First-principles data

When V3Sb4 in C2/m is calculated with r2SCAN+rVV10, from the elastic constants, the v_L (polycrystal) is 4.70 km/s, the S-wave velocity V_S of the polycrystalline aggregate is 2.81 km/s and the elastic Debye temperature is 333 K.
We ran r2SCAN, from the elastic constants on zircon-type VScO4 and found that its v_L (polycrystal) is 7.76 km/s, its S-wave velocity V_S of the polycrystalline aggregate is 3.54 km/s and its elastic Debye temperature is 507 K.
We ran r2SCAN, from the elastic constants on Zr27AsTe26 in P-6m2, hexagonal and found that its v_L (polycrystal) is 4.97 km/s, its S-wave velocity V_S of the polycrystalline aggregate is 2.90 km/s and its elastic Debye temperature is 324 K.
We ran r2SCAN, from the elastic constants on TiNbC2 in R-3m and found that its v_L (polycrystal) is 9.43 km/s, its S-wave velocity V_S of the polycrystalline aggregate is 5.74 km/s and its elastic Debye temperature is 855 K.
When Mg2PtAl in P63/mmc is calculated with r2SCAN+rVV10, from the elastic constants, the v_L (polycrystal) is 5.25 km/s, the S-wave velocity V_S of the polycrystalline aggregate is 3.00 km/s and the elastic Debye temperature is 381 K.
When ScTaC2 in R-3m is calculated with r2SCAN+rVV10, from the elastic constants, the v_L (polycrystal) is 7.51 km/s, the S-wave velocity V_S of the polycrystalline aggregate is 4.63 km/s and the elastic Debye temperature is 671 K.
When GaInHgS4 in I-4, tetragonal is calculated with r2SCAN+rVV10, from the elastic constants, the v_L (polycrystal) is 3.55 km/s, the S-wave velocity V_S of the polycrystalline aggregate is 1.87 km/s and the elastic Debye temperature is 212 K.
We ran r2SCAN, from the elastic constants on alpha-AlTi3C2 and found that its v_L (polycrystal) is 9.09 km/s, its S-wave velocity V_S of the polycrystalline aggregate is 5.70 km/s and its elastic Debye temperature is 800 K. When it is measured, the longitudinal speed of sound is 8.88 km/s (polycrystal, ultrasonic pulse-echo), the transverse speed of sound is 5440 m/s, or 5.44 km/s (312 MAX phase) and the Debye temperature is 765 K (312 MAX phase, calorimetric).
When MoSc6O12 in R-3, rhombohedral is calculated with r2SCAN, from the elastic constants, the v_L (polycrystal) is 8.14 km/s, the S-wave velocity V_S of the polycrystalline aggregate is 4.30 km/s and the elastic Debye temperature is 632 K.
We ran r2SCAN+rVV10, from the elastic constants on Hf3Sr2O8 in C2/m, monoclinic and found that its v_L (polycrystal) is 5.16 km/s, its S-wave velocity V_S of the polycrystalline aggregate is 2.68 km/s and its elastic Debye temperature is 357 K.
When Ba2CrMoO6 in Fm-3m is calculated with r2SCAN, from the elastic constants, the v_L (polycrystal) is 6.76 km/s, the S-wave velocity V_S of the polycrystalline aggregate is 3.87 km/s and the elastic Debye temperature is 547 K.
We ran r2SCAN, from the elastic constants on Al2AsP in P-4m2 and found that its v_L (polycrystal) is 6.94 km/s, its S-wave velocity V_S of the polycrystalline aggregate is 3.97 km/s and its elastic Debye temperature is 467 K.
When double perovskite MgBa2TeO6 is calculated with r2SCAN, from the elastic constants, the v_L (polycrystal) is 6.01 km/s, the S-wave velocity V_S of the polycrystalline aggregate is 3.52 km/s and the elastic Debye temperature is 485 K.
We ran r2SCAN+rVV10, from the elastic constants on YCoAl2 in Cmcm and found that its v_L (polycrystal) is 5.90 km/s, its S-wave velocity V_S of the polycrystalline aggregate is 3.30 km/s and its elastic Debye temperature is 413 K.
We ran r2SCAN+rVV10, from the elastic constants on Hg3Te2Se in Imm2, orthorhombic and found that its v_L (polycrystal) is 2.83 km/s, its S-wave velocity V_S of the polycrystalline aggregate is 1.28 km/s and its elastic Debye temperature is 132 K.
We ran r2SCAN+rVV10, from the elastic constants on ordered Zr0.25Ti0.75N in Pm-3m, cubic and found that its v_L (polycrystal) is 9.50 km/s, its S-wave velocity V_S of the polycrystalline aggregate is 5.61 km/s and its elastic Debye temperature is 850 K.